Ta2O5 in Pmmn, (010) surface, 19.7 Å film
functional: HSE06@PBE
electron affinity: 3.9 eV
measured: Ta2O5 (phase not stated): electron affinity = 3.3 eV

wurtzite GaN in P63mc, (10-10) surface, 5.5 Å film
functional: PBE0@PBE
electron affinity: 3.1 eV
measured: electron affinity = 4.06 eV ((10-10) face, scanning tunnelling spectroscopy in vacuum)

tetragonal HfZrO₄(110) surface in I4₁/a, thickness t = 3.6 Å
functional: DFT (PBEsol)
electron affinity: 2.4 eV

tetragonal BaO₂(110) surface, thickness t = 16.0 Å
functional: r2SCAN+D3(BJ)
electron affinity: 0.6 eV

WZ InAs(101̄0) surface, thickness t = 3.8 Å
functional: DFT (PBE)
electron affinity: 3.7 eV
measured: InAs (F-43m): electron affinity = 4.9 eV (300 K)

wurtzite GaSb in P63mc, (11-20) surface, 6.5 Å film
functional: PBEsol+D3
electron affinity: 4.4 eV
measured: GaSb (cubic, F-43m): electron affinity = 4.06 eV (300 K)

In2AlAs3 in P3m1, (11-20) surface, 6.4 Å film
functional: DFT (PBE)
electron affinity: 4.5 eV

tetragonal PbSnSe₂(100) surface in P4/nmm, thickness t = 4.3 Å
functional: DFT (PBE)
electron affinity: 3.4 eV

rhombohedral InGaAsSb(112̄0) surface in R3m, thickness t = 8.6 Å
functional: DFT (PBE)
electron affinity: 3.7 eV

cubic CsI(110) surface in Fm3̄m, thickness t = 13.9 Å
functional: HSE06@PBE
electron affinity: 1.5 eV
measured: CsI (Pm-3m): electron affinity = 0.1 eV

SrS, (001) film, about 12 Å thick, with Mg for the outermost Sr
functional: DFT (PBEsol)
electron affinity: 4.1 eV

orthorhombic InGa₂P₂As(010) surface in Imm2, thickness t = 8.0 Å
functional: DFT (PBEsol)
electron affinity: 4.2 eV

CaMgGe2Si2 in R3m, (11-20) surface, 7.7 Å film
functional: DFT (PBEsol)
electron affinity: 3.9 eV

orthorhombic SiO₂(110) surface in C222₁, thickness t = 4.4 Å
functional: DFT (PBEsol)
electron affinity: 2.9 eV
measured: SiO2 (amorphous): electron affinity = 0.9 eV (298 K)

orthorhombic GaAlAs₂(110) surface in Pmn2₁, thickness t = 3.6 Å
functional: PBE+SOC
electron affinity: 4.7 eV

cubic BN(110) surface in F4̄3m, thickness t = 10.2 Å
functional: DFT (PBEsol)
electron affinity: 4.3 eV
measured: BN (cubic, F-43m): electron affinity = -0.3 eV

Ga2Al3As5 in R3m, (11-20) surface, 4.1 Å film
functional: DFT-LDA
electron affinity: 3.8 eV

trigonal MoSSe in P3̄m1, 2D slab, 1 monolayer
functional: DFT (PBEsol)
remark: doubtful
electron affinity: 4.4 eV

rhombohedral WSTe in R3m, 2D slab, thickness of 2 layers
functional: DFT (PBE)
remark: doubtful
electron affinity: 3.0 eV

MoTe₂, 2D slab
functional: DFT (PBE)
electron affinity: 3.7 eV

alpha-SnS(010) surface in Pnma, thickness t = 10.1 Å
functional: DFT-LDA
remark: doubtful
electron affinity: 4.4 eV
measured: SnS (Pnma): electron affinity = 3.65 eV (single crystal, 300 K, XPS and IPES)

InGa2Al3Te6, sheet
functional: DFT (PBE)
remark: doubtful
electron affinity: 3.4 eV

trigonal CdZnSSe(112̄0) surface in P3m1, thickness t = 8.2 Å
functional: PBEsol+D3(BJ)
electron affinity: 4.2 eV

WMoSe4 in Pmmn, sheet, 1 layer
functional: HSE06@PBE
electron affinity: 3.3 eV